Crystal, Symmetry, System, Method, Cell volume per atom [A^3/atom], expt.
MgZr₃N, "Pmmm, No. 47", -3.6% uniaxial strain along [100], PET-OMAD-S (machine-learned potential), 18.1, -
Ta5Ru, Cmmm, +3% uniaxial strain along [100], HSE, 17.3, -
Li₄CuNCl₂, "Immm, No. 71", -, HSE, 15.6, -
Mo8Pd, I4/mmm, -, PET-MAD-S 1.6 (machine-learned potential), 15.8, -
Zr2Si2TeSe, P4mm, -, GGA-PBEsol, 19.5, -
Mg₂CdZn₃O₆, "P3m1, No. 156", -, MACE-MPA-0 (machine-learned potential), 10.5, -
orthorhombic-II zirconium(IV) oxide, -, -, PET-OMat-S (machine-learned potential), 10.3, ZrO2 (P21/c): volume 11.70 Å³/atom (diffraction)
LaMnNbO₆, "P312, No. 149", -, GGA-PBEsol, 12.9, -
anti-CdI2-type dititanium monoxide, "P3̄m1, No. 164", -, PET-OMAD-S (machine-learned potential), 11.9, -
LaBiSc₂O₆, "R3, No. 146", -, r2SCAN+D3(BJ)-ATM, 13.4, -
Ti₂Sn₂Te₃SSe₄, "P1, No. 1", -, optPBE-vdW, 33.0, -
Fe₃CoB₂, "Fmm2, No. 42", -, HISS, 9.5, -